Calculations on In1 La1 Mg1 Zn1 (110) (F-43m) (5.1 Å slab) with DFT-PBEsol yield a calculated band gap of 0.00 eV. With DFT (r2SCAN), we obtain for ordered Hf0.5Ti0.5O2 (P4/nbm) a calculated band gap of 3.40 eV. In the lab, Hf0.5Ti0.5O2 (orthorhombic, Pbcn) shows an optical gap of 3.42 eV (film, as deposited, indirect allowed transition, XPS Hf:Ti 0.48:0.52, optical absorption). Calculations on fluorite-type cobalt disilicide with DFT (LDA) yield a calculated band gap of 0.00 eV. Calculations on the (001) surface of VMo2 (I4/mmm) (13.8 Å film) with DFT (r2SCAN) yield an avg. NN distance rNN of 2.627 angstrom, a film thickness (nucleus to nucleus) of 12.01 angstrom and a shortest interatomic distance of 2.569 angstrom. With hybrid DFT (HSE06), we obtain for In4Ga4P3As5 (P3m1) a calculated largest Eg near the Fermi energy of 0.621 eV and a calculated gap between the highest occupied and lowest unoccupied levels of 0.621 eV. Calculations on a sheet of MoSSe (R3m) (1 layer) with r2SCAN+D3(BJ) (remark: doubtful) yield an electron affinity (EA) of 4.56 eV. With PBEsol+DMFT, we obtain for a Bi_Ti center (site 1 of 2) in gamma-trititanium pentoxide (1 of 12 replaced) a maximum PM-phase persistent d-shell moment of 0.350 Bohr magnetons and a max. instantaneous d moment of 1.312 Bohr magnetons. Calculations on Ca1 O6 Se1 Ti1 (P312) with hybrid DFT (HSE06) yield a calculated band gap of 3.84 eV. With DFT-PBEsol, we obtain for Hf9 Nb2 O3 Ta1 (P-3m1) a mean atomic volume of 17.1 Å^3/atom. With PET-OMat-S (machine-learned potential), we obtain for AlB7Sb8 (Imm2) a mean atomic volume of 20.9 Å^3/atom. With HSE12s, we obtain for Ga1 N1 O1 Zn1 (010) (Pmc21) (11.2 Å slab) an electron affinity (EA) of 3.97 eV. Calculations on Li2O (Fm-3m) with PBEsol+D3(BJ) yield a calculated band gap of 4.90 eV. As measured, it has an optical gap of 6.6 eV (optical absorption).